DFT results

- Cs3BiO3 in P213: an optimally tuned hybrid with spin-orbit coupling calculated band gap 5.03 eV
- Ca$_7$Mn$_8$Si$_{17}$O$_{48}$ in No. 1: r²SCAN+U bulk elastic modulus 99 GPa
- TiPt$_2$Zn in No. 59: r2SCAN E$_{form}$ -0.90 eV/atom
- Y$_3$Ni$_2$RhAs$_3$ in No. 63, (113) surface, ISPIN = 1: r2SCAN surface energy 1.35 J/m^2
- double perovskite Sr$_2$CaWO$_6$ in No. 14: r²SCAN+rVV10 E$_{form}$ -3.12 eV/atom
- Cs3KLi2(PO4)2 in P1: r2SCAN (remark: with most of the surface rearranged) equilibrium crystal shape (ECS) flatness 1.14, relative area of the most exposed facet family in the Wulff construction 25 %, particle sphericity from the Wulff construction 0.87
- Hg$_6$Al(BF$_4$)As$_2$Te$_2$F$_4$ in No. 156: r²SCAN+rVV10 net magnetic moment μ 0.00 μ_B/atom
- Ta2O5 in I41/amd: r2SCAN crystallographic density D$_x$ 7.59 g/cc, formation energy with respect to competing phases -109 meV per atom, atomisation energy per atom 7.35 eV/atom [experimental value: Ta2O5 (phase not stated): density = 8.2 g/cm³ (printed as specific gravity), cohesive energy = 7.16 eV per atom (atomization enthalpy at 298 K, from measured heats, thermochemical cycle)]
- zinc-blende BP in No. 216, (211) surface: r2SCAN (remark: may be polar) surface energy 2.45 J/m^2
- tetragonal Ag₂HgSnTe₄ in #121: r²SCAN+rVV10 E$_{form}$ -0.14 eV/atom
- InTi4N3 in P63/mmc, (10-10) surface: r2SCAN surface energy 1.84 J/m^2
- NaHg$_2$ in No. 191, compare: elements: LDA V$_0$ (LDA) 21.92 Å³/atom, E$_f$ (LDA) -0.291 eV/atom [experimental value: volume = 23.58 Å³/atom (diffraction), formation enthalpy = -0.27 eV/atom (298 K)]